First-principles data

Crystal  Space group  System  lab value  Method  Electronic DOS in a window of about ±0.2 eV centered on the Fermi energy [states/eV per atom]  avg. Fermi velocity v_F [10⁵ m/s]  Intraband plasma frequency ω_p (isotropic average) [eV]  Direction-averaged resistivity scaling figure of merit (ρ_0λ) [10⁻¹⁶ Ω m²]  Elastic strain energy [meV per atom]  Shear stress τ [GPa]
9R Li  R-3m  +3.38% shear strain between [11-20] and [0001]  unstrained Li (Im-3m): plasma energy = 6.4 eV (Drude fit to optical data)  PBEsol  0.496  7.711  6.528  9.552  0.420  0.175